According to DFT (r2SCAN), Fe1 Ni4 Pd1 Pt2 (Pmmm, #47) has a density of states within about 0.2 eV of the Fermi level of 0.827 states/eV per atom, a spin polarisation near the Fermi level of -61.63 % and a largest spin moment on one atom of 3.270 μB. According to DFT (r2SCAN), stannite Cu$_2$HgSiTe$_4$ has a shear modulus (Hill average) of 24.03 GPa, a Young's modulus (Hill average) of 62.72 GPa, an elastic constant C11 of 74.59 GPa, an elastic constant C12 of 42.61 GPa and an elastic constant C13 of 44.23 GPa. At the r2SCANh level, Bi4AsO4I (C2/m) (-1.5% uniaxial strain along [001]) shows a calculated band gap of 0.97 eV. At the HSE03 level, Bi3 Ge1 Sb1 Se7 (P3m1, #156) (remark: doubtful: the step to a band edge, which was taken from another method's bands, may not hold here) shows a calculated smallest direct gap of 0.417 eV. According to DFT (PBE), LiTi$_2$O$_4$ spinel ((001)-plane biaxial strain: +4.5%) has a volume of 11.2 Å³/atom. In the lab, unstrained LiTi2O4 (Fd-3m) shows a volume of 10.55 Å³/atom (diffraction). At the DFT (PBEsol) level, Sc3AlN4 (R-3m) (-0.75% biaxial strain in the (10-10) plane) shows a lattice constant c of 29.93 Å, a density of 4.383 g/cm³, a mean distance to the nearest neighbour of 2.159 Å, a shortest distance from Al to its first shell of neighbours of 2.095 Å, a longest distance from Al to its first shell of neighbours of 2.125 Å and a strain normal to the (10-10) plane of 0.388 %. At the SevenNet-0 (machine-learned potential) level, HfTa2W4N7 (C2/m) (remark: without LO-TO splitting) shows a highest zone-center phonon frequency of 573 cm-1. At the PET-OMAD-S (machine-learned potential) level, Hf4 N5 Zr1 (Immm, #71) shows a volume of 11.4 Å³/atom. According to rev-vdW-DF2, Ge2 Sb1 Sc1 Se5 (P3m1, #156) has a mean electron effective mass of 0.58 m_e. At the MACE-MPA-0 (machine-learned potential) level, Ge3 Ta2 Zr1 (P-3m1, #164) shows a lowest optical phonon at the zone centre (negative if imaginary) of 84.52 cm⁻¹. At the PET-OMAD-S (machine-learned potential) level, As1 Nb1 (I4$_1$md, #109) (in the NbP lattice) shows an elastic constant C44 of 84.06 GPa, a Poisson's ratio (Hill average) of 0.338, a longitudinal speed of sound in a polycrystal of 6.455 km/s, a transverse speed of sound in a polycrystal of 3.192 km/s and an elastic Debye temperature of 427.2 K. Measurements on unstrained As1 Nb1 (Weyl semimetal phase, I41md) find a Debye temperature of 450 K (single crystal, calorimetric, thermal relaxation calorimetry). At the DFT (PBEsol) level, Pb3 S2 Se1 (I4/mmm, #139) ((001)-plane biaxial strain: +1%) (remark: without LO-TO splitting) shows a highest zone-center phonon frequency of 190 cm-1. According to DFT (PBEsol), H2 N1 Na1 (I-4, #82) (pressurized to 2 GPa) (remark: doubtful) has a hole mass (harmonic mean over directions) of 4.401 m_e. At the DFT (PBE) level, SnGeSiN4 (Pm) (+4.5% biaxial strain in the (100) plane, other dimensions held) shows a mean electron effective mass of 0.19 m_e. According to DFT (LDA), Si1 Sn1 (P6$_3$mc, #186) has a formation energy of 0.16 eV/atom. At the DFT (PBEsol) level, Al2 As3 Ga4 N3 (P3m1, #156) ((0001)-plane biaxial strain: -3%) shows a density of states within about 0.4 eV of the Fermi level of 0.151 states/eV per atom, an energy relative to the unstrained cell of 16.28 meV/atom and a mean in-plane stress, positive in tension of -5.170 GPa.